Crystal & Symmetry & System & Method & Result & measured \\
\hline
rhombohedral BeCs$_{4}$As$_{2}$ & R$\bar{3}$m & - & DD-PBE0+SOC & calculated band gap 1.97 eV & - \\
MoP & P-6m2 & - & PBEsol & B$_{0}$ 238 GPa & bulk modulus = 213 GPa (WC-type hexagonal, powder, 300 K, high-pressure synchrotron XRD) \\
tetragonal ordered Ba$_{0.25}$Sr$_{0.75}$ClI & I4mm & - & PBEsol & total (electronic + ionic) dielectric constant 9.5 & - \\
Mg2CdO3 & P-3m1 & -0.8% biaxial strain in the (10-10) plane & mBEEF & strain energy E$_{s}$ 1.517 meV atom⁻¹; mean in-plane normal stress in the tension-positive convention -2.691 GPa & - \\